* Hf2Zn (space group I4/mmm): DFT (PBEsol) D(E) averaged from about 0.2 eV below to about 0.2 eV above E_F 0.753 states/eV per atom, Fermi-surface average of v_F 3.881 10⁵ m/s
* CuI (space group P4/nmm), -1% uniaxial strain along [110]: DFT-LDA cell volume per atom 24.5 Å³ per atom [measured: unstrained CuI (F-43m): volume = 27.74 Å³/atom (diffraction)]
* 4H-SiC, biaxially strained by +0.75% in the (0001) plane: DFT-LDA lowest optical phonon frequency at Γ (imaginary shown as negative) 191.2 cm^-1, ε_∞ (isotropic average) 7.104 [measured: unstrained SiC (4-layer polytype, P63mc): electronic permittivity = 6.78 (along c, fit to measured refractive indices)]
* Nb₅HfN₆ (space group Cmmm, no. 65): DFT (PBE) computed band gap 0.00 eV
* ordered Si₀.₅Sn₀.₅ (space group R3m, no. 160): DFT (PBEsol) cell length a 4.238 Å, c lattice constant 72.71 Å, mass density 4.526 g cm⁻³, average nearest-neighbor distance ⟨d_NN⟩ 2.594 Å, shortest Sn nearest-neighbour distance 2.593 Å, distance from Sn to its farthest first-shell neighbor 2.611 Å
* SnHf₃O₈ (space group Amm2, no. 38), uniaxial strain ε = -1.5% along [001]: DFT (PBE) cell length a 3.579 Å, b 7.246 Å, c lattice constant 10.46 Å, mass density 9.573 g cm⁻³, average nearest-neighbor distance ⟨d_NN⟩ 2.054 Å, shortest Sn nearest-neighbour distance 2.053 Å
* In₃P₂As (space group C222₁, no. 20): DFT (PBE) energy relative to the I4̄m2 ordering -1.336 meV per atom
* LiCdF3 (space group Pm-3m): SevenNet-0 (machine-learned potential) lowest optical phonon frequency at Γ (imaginary shown as negative) -209.9 cm^-1
* NbO₂ (space group I4₁/a, no. 88), biaxially strained by -0.75% in the (001) plane: DFT (PBEsol) cell volume per atom 11.4 Å³ per atom
* Ag₅Ba (space group P6/mmm, no. 191), biaxially strained by +1.6% in the (0001) plane: DFT (PBEsol) (remark: doubtful) D(E) averaged from about 0.2 eV below to about 0.2 eV above E_F 0.522 states/eV per atom
* SbVN₂Cl₂, two-dimensional crystal, isotropic in-plane strain of -1.6%: DFT-LDA (remark: doubtful) vacuum work function 5.89 eV
* SnCuAg₂ (space group Pmm2, no. 25), strained +1.5% in shear between [001] and [100]: PET-OMAD-S (machine-learned potential) strain energy per atom 0.436 meV per atom, shearing stress 0.568 GPa
* AuSbSn₂ (space group P3̄m1, no. 164): DFT (PBE) (remark: doubtful) Fermi-surface average of v_F 9.757 10⁵ m/s
* CoNiAl (space group I4mm): DFT (PBEsol) D(E) averaged from about 0.2 eV below to about 0.2 eV above E_F 1.458 states/eV per atom, Fermi-surface average of v_F 1.757 10⁵ m/s, spin polarisation in the vicinity of the Fermi level -63.44 %, max. atomic spin moment m_s 0.979 μ_B
* ordered Ga₀.₅Al₀.₅N (space group Cm, no. 8): DFT (PBEsol) conduction-band effective mass 0.25 m_0
* Pt (space group Fm-3m): DFT-LDA C44 86.42 GPa [measured: C44 = 76.5 GPa (fcc)]
* La2FeAlO6 (space group I4/m), +1.5% biaxial strain in the (110) plane: DFT (PBE) (remark: doubtful: the cells may be in different spin or electronic states, so their differences needn't come from the stated change) computed band gap 0.47 eV
* Cu₂CaSi₂ (space group I4/mmm, no. 139), pressure: 8 GPa: LAK D(E) averaged from about 0.2 eV below to about 0.2 eV above E_F 0.279 states/eV per atom
* marcasite FeS₂ (space group Pnnm, no. 58), biaxially strained by +1% in the (001) plane: DFT (PBE) strain energy per atom 2.636 meV per atom, mean in-plane stress σ_∥ (positive = tensile) 3.240 GPa
* ordered AsSbSe₀.₅S₀.₅Te₂ (space group Imm2, no. 44): DFT (PBE) cell volume per atom 28.0 Å³ per atom
* ordered Ta₀.₅Nb₀.₅P (space group Pmmn, no. 59): SevenNet-l3i5 (machine-learned potential) E_f -0.69 eV atom⁻¹
* ordered Ga₀.₇₅Al₀.₂₅As (space group Pm, no. 6), biaxially strained by +1% in the (001) plane: DFT (PBEsol) cell volume per atom 23.4 Å³ per atom
* Li₃AgH₈N₄ (space group I4̄, no. 82), biaxially strained by -1.5% in the (001) plane: revTPSS (remark: doubtful) hole effective mass (harmonic mean over directions) 2.529 m_0
* ordered CoGe₀.₂₅Si₀.₇₅ (space group R3, no. 146), pressure: 2.5 GPa: B3LYP (remark: doubtful: the step to a band edge, which was taken from another method's bands, may not hold here) computed band gap 0.58 eV
* Co₇Mn (space group P4/mmm, no. 123), uniaxially strained by +4.5% along [100], zero transverse strain: DFT (PBEsol) (remark: doubtful) max. atomic spin moment m_s 2.438 μ_B, strain energy per atom 15.04 meV per atom
* TiHf₂N₃ (space group P2/m, no. 10): rSCAN D(E) averaged from about 0.4 eV below to about 0.4 eV above E_F 0.373 states/eV per atom
* TiSiC₂ (space group R3m, no. 160), uniaxial strain ε = -1.6% along [0001]: DFT (PBEsol) computed minimum direct band gap 1.398 eV
* W₃TaS₇Se (space group P3m1, no. 156), biaxially strained by -3% in the (0001) plane: PBE+D3(BJ) relative change in the (0001) interplanar spacing 0.926 %
* AlCo (space group R3̄m, no. 166): DFT (PBE) D(E) averaged from about 0.2 eV below to about 0.2 eV above E_F 0.869 states/eV per atom, Fermi-surface average of v_F 3.532 10⁵ m/s, spin polarisation in the vicinity of the Fermi level -30.53 %, max. atomic spin moment m_s 0.686 μ_B
* SrHfO3 (space group Imma), +3% biaxial strain in the (001) plane: DFT (PBE) cell length a 6.021 Å, b 8.455 Å, c lattice constant 5.740 Å, mass density 7.140 g cm⁻³, average nearest-neighbor distance ⟨d_NN⟩ 2.204 Å, shortest O nearest-neighbour distance 2.107 Å [measured: unstrained SrHfO3 (orthorhombic perovskite, Pnma): density = 7.6 g/cm³]
* ZrSrO₃ (space group P4/mbm, no. 127): DFT (PBEsol) (remark: without LO-TO splitting) ω_max(Γ) 763 cm^-1
* fluorite-type Sn₂Pt: DFT (PBEsol) mass density 10.67 g cm⁻³, average nearest-neighbor distance ⟨d_NN⟩ 2.796 Å, cell length a 6.457 Å, mean distance between the platinum site and the 8 closest atoms 2.796 Å [measured: a = 6.425 Å (fluorite type)]